{"formula": "ZrSi2-type hafnium digermanide", "xc": "r2SCAN meta-GGA", "electron-phonon resistivity at 300 K [μΩ cm]": 25.8, "measured": "resistivity 170 μΩ cm (polycrystal, 293 K, four-probe)"}
{"formula": "CrB-type strontium monosilicide", "xc": "DFT (PBEsol)", "electron-phonon resistivity at 300 K [μΩ cm]": 38.5}
{"formula": "Sc2HfN", "sg": "P63/mmc", "xc": "r2SCAN meta-GGA", "electron-phonon resistivity at 300 K [μΩ cm]": 131.8}
{"formula": "YBC", "sg": "Cmcm", "xc": "DFT (PBEsol)", "electron-phonon resistivity at 300 K [μΩ cm]": 23.9}